First-principles data

compound  symmetry  case  experimental value  method  remark  result
NaGdRuH6  F-43m  -  -  PBEsol  doubtful  hole mass (harmonic mean over directions) 3.320 m_e
C4H6N6S3  C2/c  -  -  LDA  -  hole mass (harmonic mean over directions) 2.147 m_e
ordered W0.75Mo0.25O3  Pmm2  +1% biaxial strain in the (010) plane  -  PBEsol  doubtful  hole mass (harmonic mean over directions) 1.646 m_e
2H-CuAlO2  -  +0.8% uniaxial strain along [11-20]  unstrained CuAlO2 (delafossite 3R, R-3m): hole mass 0.6 m_e (single crystal, in the basal plane, 300 K, ARPES)  PBEsol  doubtful  hole mass (harmonic mean over directions) 7.079 m_e
Mg2Zn2S3Se  R3m  -  -  r2SCAN  -  hole mass (harmonic mean over directions) 0.645 m_e; median energy of the optical transitions 6.986 eV
Mg2BiSbN4  Pmn21  -  -  r2SCAN  doubtful  hole mass (harmonic mean over directions) 0.918 m_e
ordered In0.5Ga0.5P  P3m1  +0.75% biaxial strain in the (0001) plane  -  AM05  -  hole mass (harmonic mean over directions) 0.184 m_e
ordered Cs0.5K1.5S  P-4m2  -  -  PBEsol  -  hole mass (harmonic mean over directions) 2.043 m_e; shear modulus (Hill average) 7.22 GPa; Young's modulus (Hill average) 19.22 GPa; elastic constant C11 29.16 GPa; elastic constant C12 15.99 GPa
CaSbSe3  R-3  -  -  N12  -  hole mass (harmonic mean over directions) 1.342 m_e
C28H12F4N4O2S2  P-1  at 2 GPa  -  r2SCAN+D3(BJ)  doubtful: two programs disagree under rVV10  hole mass (harmonic mean over directions) 1.076 m_e
CH7N7O4  Pc  -  -  r2SCAN+D3(BJ)  doubtful  hole mass (harmonic mean over directions) 4.676 m_e
C10H5Cl2NO2  P-1  at 3 GPa  -  r2SCAN+D3(BJ)  doubtful: two programs disagree under rVV10  hole mass (harmonic mean over directions) 4.265 m_e
Y3LuSc2O9  P3m1  -  -  HLE17  -  hole mass (harmonic mean over directions) 1.288 m_e
Y4GaAlN6  C2/m  on the lattice of Y4GaScN6  -  r2SCAN  -  hole mass (harmonic mean over directions) 0.475 m_e
CdAuF5  P-1  -2.25% biaxial strain in the (001) plane, other dimensions held  -  r2SCAN  -  hole mass (harmonic mean over directions) 1.824 m_e; energy relative to the unstrained cell 4.839 meV/atom; mean in-plane stress, positive in tension -2.292 GPa
LiAlS2  R3m  -  -  TASK  -  hole mass (harmonic mean over directions) 0.849 m_e
Al5As3Se3  Pmm2  at 0.5 GPa  -  SCAN+rVV10  -  hole mass (harmonic mean over directions) 0.955 m_e
MgIn2Te4  Ama2  -  -  v2-sregTM  -  hole mass (harmonic mean over directions) 0.525 m_e
Cs4Ag2PAs  Amm2  -  -  PBEsol  -  hole mass (harmonic mean over directions) 0.926 m_e
CsLuCdSe3  Cmcm  on the lattice of CsLuCdTe3  -  PBEsol  doubtful  hole mass (harmonic mean over directions) 0.617 m_e
Cs2LiScCl6  Fm-3m  -  -  LDA  doubtful  hole mass (harmonic mean over directions) 1.436 m_e
H2Ca2O3  P-3m1  +0.8% uniaxial strain along [11-20]  -  rev-vdW-DF2  doubtful  hole mass (harmonic mean over directions) 1.412 m_e
BeP2  P21/c  at 5 GPa  -  GAM  -  hole mass (harmonic mean over directions) 0.417 m_e
LiAlSe2  I-42d  -  -  mBEEF  -  hole mass (harmonic mean over directions) 0.666 m_e